First-principles data

Na2InAlSe2S2 (space group C2)
functional: PBEsol
incompressibility: 27 GPa

NiAu₂ (space group #139)
functional: PET-OMat-S (machine-learned potential)
incompressibility: 150 GPa

Sr₂CaSe₃ (space group #164)
functional: r2SCAN
incompressibility: 47 GPa

CdIn₄As₄Se (space group #160)
functional: PBEsol
incompressibility: 55 GPa

PbSn5Te6 (space group C2/m)
functional: PBEsol
incompressibility: 47 GPa

CaGaN (space group P4/nmm)
functional: PBEsol
incompressibility: 84 GPa

WCu₅ (space group #65)
functional: PBEsol
incompressibility: 193 GPa

Zr₂SnS₆ (space group #12)
functional: rVV10
incompressibility: 36 GPa

RuNiAl₂ (space group #65)
functional: MACE-MPA-0 (machine-learned potential)
incompressibility: 185 GPa

Pt₄Zn₆LiAu (space group #139)
functional: r2SCAN
incompressibility: 146 GPa

GaAl₅Sb₆ (space group #25)
functional: PET-OMAD-S (machine-learned potential)
incompressibility: 47 GPa

KPd2P2 (space group I4/mmm)
functional: PBEsol
incompressibility: 34 GPa

AlZrCN (space group #160)
functional: PBEsol
incompressibility: 225 GPa

HfSnO (space group #156)
functional: HSE06
incompressibility: 42 GPa

Ti₂MoNi (space group #123)
functional: PBEsol
incompressibility: 175 GPa

Ti₂ZnGa₃ (space group #166)
functional: PBEsol
incompressibility: 125 GPa

ZrTi4HfN6 (space group P3m1)
functional: PBEsol
incompressibility: 284 GPa

AlAsO₄ (space group #216)
functional: PET-OMAD-S (machine-learned potential)
incompressibility: 105 GPa
expt.: AlAsO4 (low-quartz type, P3121): bulk modulus 36 GPa (single crystal, single-crystal X-ray diffraction in diamond-anvil cell)

NaHgSbO₄ (space group #82)
functional: MACE-MPA-0 (machine-learned potential)
remark: doubtful: it relaxed to a cell whose proportions differ from the given one's by over 8%
incompressibility: 31 GPa

SrMg₆InGa (space group #99)
functional: PBEsol
incompressibility: 39 GPa

Li₄ZnN₂ (space group #166)
functional: PBEsol
incompressibility: 69 GPa

K₂AuCl₄ (space group #123)
functional: MACE-MPA-0 (machine-learned potential)
incompressibility: 14 GPa

K₅AuCl₄ (space group #12)
functional: PET-OMAD-S (machine-learned potential)
incompressibility: 15 GPa

Pd2AuZn3 (space group P4/mmm)
functional: HSE06
incompressibility: 136 GPa